DFT results

rock-salt strontium monosulfide (space group Fm-3m, #225) by BLYP (remark: of the electrons alone, at long wavelengths) → index of refraction 2.11, Δn 0.000; vs expt.: refractive index = 2.11 (at 590 nm)
siderite (FeCO3) (space group R-3c) by BLYP → volume per atom 10.3 A^3/atom; vs expt.: volume = 9.75 Å³/atom (diffraction)
C15 GdFe2 (space group Fd-3m, #227) by AM05 → m_spin(Gd) 7.19 Bohr magnetons, m_spin(Fe) 1.75 Bohr magnetons
orthorhombic lithium ferrophosphate (space group Pnma, #62), at the r2SCAN+D4 geometry by hybrid DFT (HSE06) (remark: on the structure from r²SCAN+D4, of the electrons alone, at long wavelengths) → index of refraction 1.71, Δn 0.0122; vs expt.: refractive index = 1.702 (triphylite, at 589 nm, greatest principal value), size of the birefringence = 0.008 (triphylite)
galena (PbS) (space group Fm-3m) by optB88-vdW → computed minimum direct band gap 0.51 eV; vs expt.: smallest direct gap = 0.41 eV (rocksalt, 300 K, direct)
Sm2Mn3Sb4S12 (space group C2/m) by HSE06+D3 (remark: D3 may have made this false; 4f moments left out) → m_spin(Mn) 4.31 Bohr magnetons
AlB2-type hafnium diboride by HSEsol → volume per atom 9.7 A^3/atom; vs expt.: volume = 9.90 Å³/atom (diffraction)
monoclinic rubidium indium sulfide (RbInS2) (space group C2/c, #15) by DFT-PBEsol → formation energy -0.96 eV atom⁻¹
NH4Cl (space group P-43m) by revPBE+D3 → computed bandgap energy 5.41 eV
rock-salt sodium bromide by RPBE → shear modulus of a randomly oriented polycrystal 9.71 GPa, aggregate Young's modulus 24.3 GPa, isotropic transverse contraction ratio 0.249, single-crystal elastic constant C11 29.6 GPa, single-crystal elastic constant C12 9.4 GPa, single-crystal elastic constant C13 9.4 GPa; vs expt.: shear modulus = 11.6 GPa, Young's modulus = 30 GPa (polycrystal, 298 K), Poisson's ratio = 0.267 (rock salt, 300 K, Hill average of single-crystal constants, ultrasonic pulse), C11 = 39.7 GPa (cubic, single crystal, 300 K), C12 = 9.7 GPa (rock-salt, single crystal, 293 K)
Heusler Ru2MnGa (space group Fm-3m) by revTPSS → volume per atom 13.0 A^3/atom
Ba2ZrS4 (space group I4/mmm) by hybrid DFT (HSE06) → computed minimum direct band gap 1.56 eV